{"compound": "Ag2TiF6", "space_group": "P-31m", "method": "PET-MAD-S 1.6+D3(BJ) (machine-learned potential)", "remark": "without LO-TO splitting", "highest phonon wavenumber at q = 0 (without LO–TO splitting) [1/cm]": 598}
{"compound": "Sb2Ga3BP6", "space_group": "Pmm2", "method": "DFT-PBEsol", "enthalpy of formation [eV atom⁻¹]": 0.00}
{"compound": "Pd6SbY", "space_group": "P4/mmm", "method": "DFT-HSE06", "calculated E_gap [eV]": 0.00}
{"compound": "Cu2MoRh", "space_group": "P4/mmm", "method": "DFT-PBEsol", "enthalpy of formation [eV atom⁻¹]": 0.25}
{"compound": "Br2Cl2HgK2", "space_group": "C2/m", "method": "r²SCAN+D3(BJ)-ATM", "average high-frequency dielectric constant": 3.091, "directionally averaged long-wavelength refractive index": 1.758}
{"compound": "AsBiGa3P", "space_group": "Imm2", "method": "PET-OMAD-S (machine-learned potential)", "compression modulus [GPa]": 57}
{"compound": "PbTi2Zn", "space_group": "P4/mmm", "method": "DFT-HSE06", "compression modulus [GPa]": 109}
{"compound": "chalcopyrite copper indium sulfide", "space_group": "I-42d", "system": "-1% biaxial strain in the (100) plane", "lab value": "unstrained CuInS2 (chalcopyrite, I-42d): band gap = 1.53 eV (single crystal, 300 K, spectroscopic ellipsometry)", "method": "r²SCAN+D4", "calculated E_gap [eV]": 0.39}